DFT results

| Crystal | Space group | Method | Volume [Å³ per atom] | experimental value |
|---|---|---|---|---|
| YAu₆ | R3̄ | r2SCAN | 18.7 | - |
| NdAlO₃ (neodymium aluminate) | R3̄c | r2SCAN | 10.6 | volume 10.69 Å³/atom (diffraction) |
| SnMoO₄ | P2₁3 | r2SCAN | 16.4 | - |
| Cs₃BeI₅ | I4/mcm | HSE06 | 48.0 | - |
| PaPtP | P6₃/mmc | PBEsol | 18.6 | - |
| ReSbO₆ | R3̄ | r2SCAN | 12.2 | - |
| Mg₂PdIn₂ | I4/mmm | r²SCAN+rVV10 | 20.1 | - |
| Cu₂Ga₃Se₄Br₃ | Pm | r²SCAN+D4 | 27.7 | - |
| HgGaF₄ | P1̄ | HSE06 | 16.9 | - |
| SrCu₂Ga₂ | I4/mmm | r2SCAN | 19.0 | - |
| HgZn3Se4 | Pmm2 | r²SCAN+rVV10 | 23.9 | - |
| Li2SrGeO4 | I-42m | r2SCAN | 11.7 | - |
| CaLa₅PtCu | Amm2 | r2SCAN | 32.3 | - |
| Sn4Se3I2 | P-3m1 | r²SCAN+rVV10 | 31.1 | - |
| NiHfS₂ | P6₃mc | r²SCAN+rVV10 | 16.6 | - |
| KOCN | Amm2 | r2SCAN | 19.5 | - |
| LuI₃ (lutetium iodide) | P6₃/mmc | r²SCAN+D4 | 48.8 | - |
| Li3PH(BH4) | Cm | r²SCAN+rVV10 | 10.3 | - |
| NaB₂N₂ | P2₁ | r²SCAN+rVV10 | 17.0 | - |
| SrTl₄ | I4/mmm | r2SCAN | 30.9 | - |
| LiF (lithium fluoride) | R3m | r2SCAN | 9.8 | LiF (Fm-3m): volume 8.17 Å³/atom (diffraction) |
| α-bismuth monoiodide | - | r²SCAN+rVV10 | 40.3 | volume 39.31 Å³/atom (diffraction) |
| Ti₂CClF | P3m1 | r²SCAN+rVV10 | 13.3 | - |
| LaAsTe | Pnma | r2SCAN | 28.9 | volume 28.05 Å³/atom (153 K, diffraction) |